Simulation summary

InCaSeS in R3m by DFT (LDA) → theoretical bandgap 0.0 eV
BiAuO2 in C2/m by hybrid DFT (HSE06) → theoretical bandgap 1.8 eV
PbHgS2 in P3m1, at 2 GPa by HSE06@PBE → theoretical bandgap 1.4 eV
FeTaTe2 in P3m1, two-up, one-down spin sequence by HSE06+D3(BJ) → theoretical bandgap 0.0 eV
Ga2AgPSe2 in I-4m2, (001) biaxial strain, ε = +1% by DFT-PBEsol → theoretical bandgap 0.2 eV
GeH4 in I-43m, at a pressure of 1 GPa by TPSSh → theoretical bandgap 7.6 eV
MnWTi in I4mm, (110) biaxial strain, ε = +1% by SCAN → theoretical bandgap 0.0 eV
Li10SiP2Se12 in P42mc, uniaxial strain ε = -1% along [100] by DFT-PBEsol → theoretical bandgap 1.2 eV
PdTe in Fm-3m, +1.5% biaxial strain in the (001) plane by optB88-vdW → theoretical bandgap 0.0 eV [lab value: unstrained PdTe (P63/mmc): band gap = 0 eV (a metal, no gap)]
Ni3Fe2Ge in P-3m1, at a pressure of 1.5 GPa by DFT-PBEsol → theoretical bandgap 0.0 eV
BiCaSe2Br in C2/m, (001) biaxial strain, ε = -1.5% by hybrid DFT (HSE06) → theoretical bandgap 2.3 eV
Li2Au2La in I4/mmm, (001) biaxial strain, ε = -0.8% by HISS+SOC → theoretical bandgap 0.0 eV